crystal & symmetry & case & method & remark & result & experiment \\
\hline
BaPtGaPbGe & No. 39 & - & LAK & - & computed Eg 0.00 eV & - \\
Mo6C5 & No. 12 & - & SOGGA & doubtful: it includes the strain energy of another functional's geometry & heat of formation -0.03 eV/atom & - \\
Nb2WS5Se & Cm & - & vdW-DF & - & near-Fermi-level density of states (DOS, window half-width ≈ 0.2 eV) 0.674 states/eV per atom & - \\
LaY5Bi6 & No. 12 & substitutional germanium on the bismuth site (GeBi) (site 2 of 2), site fraction 1/18 & optB88-vdW & doubtful: it includes the strain energy of another functional's geometry & substitution energy E_sub 0.56 eV & - \\
Pd3InAs & No. 1 & - & AM05 & - & near-Fermi-level density of states (DOS, window half-width ≈ 0.4 eV) 0.392 states/eV per atom & - \\
BaPtTe & No. 194 & substitutional palladium on the platinum site (PdPt), site fraction 1/8 & LDA & - & computed HOMO-LUMO energy gap ΔEHL 0.000 eV & - \\
Ba2La2SbAs & Cmcm & - & HSE06 & - & near-Fermi-level density of states (DOS, window half-width ≈ 0.4 eV) 0.798 states/eV per atom; enthalpy of mixing ΔH_mix from the I4/mmm end members BaLaSb and BaLaAs 14.61 meV atom⁻¹ & - \\
Co4Al3Ge & No. 47 & - & PBEsol+DMFT & - & highest long-lived on-site d-electron moment in the paramagnetic (PM) phase 0.299 μB; largest instantaneous d-electron local moment 1.346 μB & - \\
Mn2Co4Ga2C & - & (101) film, thickness: approx. 8 Å, indexing: ordered cell, substitution: Fe for outermost Co & PBEsol & - & E_vac − EF 4.92 eV & - \\
Ca2SnS2O2 & No. 55 & - & r²SCAN & doubtful: the cell and its end members may not have kept one structure & enthalpy of mixing ΔH_mix from the Pbam end members Ca2SnO4 and Ca2SnS4 212.8 meV atom⁻¹ & - \\
barium monosilicide & No. 62 & - & vdW-DF-cx & - & near-Fermi-level density of states (DOS, window half-width ≈ 0.2 eV) 0.295 states/eV per atom & - \\
(010) Sn3GeO8 surface & No. 71 & film thickness 9.9 Å & LDA & - & VBM depth below vacuum 7.38 eV & - \\
ScTaCr4 & No. 216 & - & mBEEF & - & near-Fermi-level density of states (DOS, window half-width ≈ 0.4 eV) 0.656 states/eV per atom & - \\
Pd7BiAs2 & Fmmm & - & HSE06 & - & near-Fermi-level density of states (DOS, window half-width ≈ 0.4 eV) 0.359 states/eV per atom & - \\
Fe6SnSi & No. 123 & substitutional germanium on the tin site (GeSn), site fraction 1/4 & PBEsol & - & near-Fermi-level density of states (DOS, window half-width ≈ 0.4 eV) 0.884 states/eV per atom; spin polarisation in the vicinity of the Fermi level -7.06 %; total magnetic moment per cell 42.33 μB; highest spin magnetic moment among all atomic sites 2.646 μB & - \\
1T-tantalum(IV) selenide & - & - & BEEF-vdW & - & cell volume per atom 23.9 Å³/atom & TaSe2 (P63/mmc): volume 21.75 Å³/atom (diffraction) \\